DFT results

At the WC level, WMoC in R3m shows a near-Fermi-level density of states (DOS, window half-width ≈ 0.2 eV) of 0.487 states/eV per atom and a Fermi velocity averaged over the Fermi surface of 5.844 10⁵ m/s.
According to DFT-r2SCAN, BaPbTi2O6 in Pmm2 (-1.5% biaxial strain in the (100) plane) (remark: doubtful: it relaxed to a cell whose proportions differ from the given one's by over 8%) has a theoretical band gap of 2.33 eV.
At the optB88-vdW level, YGaN2 in R-3m shows a CBM effective mass of 0.18 m0.
According to PBE+U, Ba3MnNbO7 in Aea2 has a formation enthalpy of -2.98 eV atom⁻¹.
According to DFT-PBE, Ir4CoAl3 in P3m1 (remark: doubtful: it includes the strain energy of another functional's geometry) has a formation enthalpy of -0.39 eV atom⁻¹.
At the GFN1-xTB (tight binding) level, SnSi4Ge5 in Cm shows a lowest zone-centre optic mode frequency (negative when imaginary) of 45.52 cm⁻¹.
In experiments on FeRh (Pm-3m), the ordered moment is 3.1 μB (ordered, for Fe, ferromagnetic phase, approximate). At the optB88-vdW level, B2 FeRh shows a c12 of 174.9 GPa, a c44 of 104.2 GPa, a largest on-site spin moment of 3.114 μ_B, a Poisson's ratio (Voigt–Reuss–Hill average) of 0.340, a longitudinal sound velocity vl (polycrystalline) of 5.550 km s⁻¹ and a shear sound speed (polycrystalline) of 2.733 km s⁻¹.
At the DFT-PBEsol level, a two-dimensional crystal of CdSeMoO6 (+1.5% in-plane biaxial strain) shows a CBM depth below vacuum of 5.11 eV.
When BPO4 (I-4) is measured, the volume is 10.38 Å³/atom (diffraction). According to BLYP, cristobalite-type BPO4 in I-4 has an atomic volume of 11.3 Å^3/atom.
At the PET-MAD-S 1.6 (machine-learned potential) level, NbSi3C4 in P3m1 shows a lowest zone-centre optic mode frequency (negative when imaginary) of 115.3 cm⁻¹.
At the DFT-PBE level, CoTiNi2Ge4 in Pm ((100) plane strained biaxially by +2%) shows a near-Fermi-level density of states (DOS, window half-width ≈ 0.2 eV) of 0.529 states/eV per atom, a strain energy per atom of 2.030 meV/atom and a direction-averaged in-plane stress σip (positive for tension) of 1.247 GPa.
According to DFT-r2SCAN, NbW in Pm-3m has an atomic volume of 16.8 Å^3/atom.
At the PBE+D3(BJ) level, BiSb3Te6 in R3m (+0.5% biaxial strain in the (0001) plane) shows an atomic volume of 32.1 Å^3/atom.
According to PET-OMAD-S (machine-learned potential), GaAl3O6 in R3 (ε_[11-20] = -2%, uniaxial) has an atomic volume of 8.8 Å^3/atom.
When TiO2 (P42/mnm) is measured, the volume is 10.41 Å³/atom (diffraction). At the DFT (LDA) level, TiO2-II shows an atomic volume of 9.9 Å^3/atom.
Experimentally, GaN (P63mc) has a band gap of 3.44 eV (hexagonal, 298 K). According to WC, wurtzite GaN in P63mc has a theoretical band gap of 1.81 eV.
In the lab, GaP0.5As0.5 (alloy, F-43m) shows a smallest direct gap of 2.04 eV (polycrystal, 1e+17 carriers per cm³, 300 K, electroreflectance). According to HSE06@PBE, CuPt-ordered Ga2PAs in R3m (ε_[0001] = +1.5%, uniaxial) has a theoretical minimum direct band gap of 1.345 eV.
At the GFN1-xTB (tight binding) level, a two-dimensional crystal of WMoS4 shows a CBM effective mass of 0.50 m0.
At the DFT-r2SCAN level, a two-dimensional crystal of InS (+3% in-plane biaxial strain) shows a theoretical band gap of 1.87 eV.
At the GLLB-SC level, ScTlMo2O8 in P-3m1 (remark: doubtful) shows a CBM effective mass of 1.95 m0.
At the PBE+D3(BJ) level, Mo2SSe2Te in P3m1 ((0001) plane strained biaxially by +0.75%) shows an atomic volume of 20.3 Å^3/atom.
According to DFT-PBEsol, NbWTi2O8 in Pm ((100) plane strained biaxially by +1.2%) has an atomic volume of 11.0 Å^3/atom.
At the DFT-PBE level, Ru2B3 in P63/mmc shows a formation enthalpy of -0.32 eV atom⁻¹.
Experimentally, BN (F-43m) has a bulk modulus of 377 GPa (c-BN). At the GFN1-xTB (tight binding) level, BN in F-43m shows a bulk elastic modulus of 390 GPa.
At the DFT-PBEsol level, wurtzite ZnSe in P63mc (+0.75% biaxial strain in the (0001) plane) shows a strain energy per atom of 0.870 meV/atom and a direction-averaged in-plane stress σip (positive for tension) of 0.962 GPa.
At the DFT-PBEsol level, Li2TaNbO6 in R3 (ε_[0001] = +2.4%, uniaxial) shows a lattice parameter along the a axis of 5.101 angstrom, a unit cell dimension c of 14.12 angstrom, a theoretical density of 6.009 g/cm³, an avg. NN distance rNN of 1.929 angstrom, a minimum distance from Ta to its nearest neighbors of 1.904 angstrom and a longest Ta bond length in the first coordination shell of 2.098 angstrom.
According to SCAN, BaCaCd2Si2 in Pmm2 has a theoretical band gap of 0.00 eV.
At the PET-OMat-S (machine-learned potential) level, AuTe2I in Pmma (+2.4% biaxial strain in the (001) plane, other dimensions held) shows a strain energy per atom of 8.440 meV/atom and a direction-averaged in-plane stress σip (positive for tension) of 1.642 GPa.
Experiment gives ZnS (P63mc) a volume of 19.81 Å³/atom (diffraction). According to MACE-MPA-0+D3(BJ) (machine-learned potential), rock-salt ZnS in Fm-3m has an atomic volume of 15.8 Å^3/atom.
According to DFT-PBE, Mg6CdZnO8 in C2/m has a formation enthalpy of -2.30 eV atom⁻¹.
At the GW (G0W0 from PBE) level, ScIn2BN4 in P3m1 shows a theoretical band gap of 1.27 eV.
According to DFT-PBEsol, MgSiN2 in P-6m2 (on the lattice of MgGeN2) has an avg. NN distance rNN of 2.024 angstrom and a ⟨dNN⟩ (Si site, 5-fold coordination) of 2.042 angstrom.